compound, symmetry, system, experimental value, theory, remark, volume [Å^3/atom]
UFe4C4, I4/m, -, -, r²SCAN, doubtful, 10.3
ZnNaSb, P4/nmm, +3% biaxial strain in the (001) plane, unstrained ZnNaSb (P4/nmm): volume 24.61 Å³/atom (diffraction), LDA, -, 23.2
CoCuAl2, I4/mmm, -, -, EAM (force field), -, 13.4
Mo5NbTi, Fmm2, -, -, GGA-PBEsol, -, 15.6
As4Te5, P2_1/m, at 1.5 GPa, -, PET-OMAD-S+D3(BJ) (machine-learned potential), -, 25.7
SnCd6SSe6, R3m, -, -, MACE-MPA-0 (machine-learned potential), -, 23.8
C8H6S2, P2_1/c, +1.5% uniaxial strain along [001], "unstrained C8H6S2 (P21/c): volume 11.00 Å³/atom (100 K, diffraction)", r2SCAN+D3(BJ), -, 11.5
SrBaNa2B2O6, Cm, -, -, HSE, -, 13.0
Pd3Al, Pm-3m, -, -, r²SCAN, -, 14.5
RbCdInCl6, P312, -, -, optPBE-vdW, -, 31.3
GaAs5Se6Te3, P3m1, -, -, r2SCAN+D3(BJ), -, 24.3
CaGaP2O8, C2/m, -, -, MACE-MPA-0 (machine-learned potential), -, 12.7
FeKSe2, C2/c, -1.5% biaxial strain in the (001) plane, -, r²SCAN, -, 27.3
In3NiAg12, P4/mmm, +2.4% uniaxial strain along [001], -, MACE-MPA-0 (machine-learned potential), -, 18.4
CoSr3N3, Cmcm, -, -, GGA-PBEsol, -, 17.3
C16H10HgN4S4, C2, -, "volume 12.51 Å³/atom (105 K, diffraction)", MACE-MPA-0+D3(BJ) (machine-learned potential), -, 12.5
R-Nb2O5, C2/m, -1.2% uniaxial strain along [001], unstrained Nb2O5 (C2/m): volume 14.64 Å³/atom (diffraction), r²SCAN, -, 13.9
Cu4Ni, P4_2/m, at 12 GPa, -, EAM (force field), -, 10.9
Pt8Zr, I4/mmm, -, -, GFN1-xTB (tight binding), -, 18.0
In2SrO4, Ama2, -, In2SrO4 (Pnma): volume 13.10 Å³/atom (diffraction), GGA-PBEsol, -, 17.3
MnPdLaGe2, I-4m2, spins parallel, -, GGA-PBEsol, -, 18.7
CoLa2MgO6, R-3, +1.6% uniaxial strain along [0001], -, r²SCAN, -, 11.5
Ti2CoAl5, P4/mmm, at 3 GPa, -, PET-OMat-S (machine-learned potential), -, 14.5
AlCuZr, Imma, +3% uniaxial strain along [010], -, EAM (force field), -, 16.6
Sn4Pt, P3_121, -, Sn4Pt (Ccce): volume 23.39 Å³/atom (diffraction), HSE, -, 24.0
Ne, P6_3/mmc, at 8 GPa, -, LDA, -, 10.4
InSe, C2/m, +2% uniaxial strain along [100], -, rVV10, doubtful: it relaxed to a cell whose proportions differ from the given one's by over 8%, 27.8
IrFe4Ti, F-43m, spins parallel, -, TM, -, 12.1
Ga3PdAgRhY3, P-6, -0.75% uniaxial strain along [11-20], -, HSE, -, 19.9
VRhPd6, P4/mmm, -, -, GGA-PBEsol, -, 14.2
Sb6MoO12, R-3, -, -, PBEsol0, -, 15.6
TiIrCuIn, F-43m, -, -, r²SCAN, -, 15.5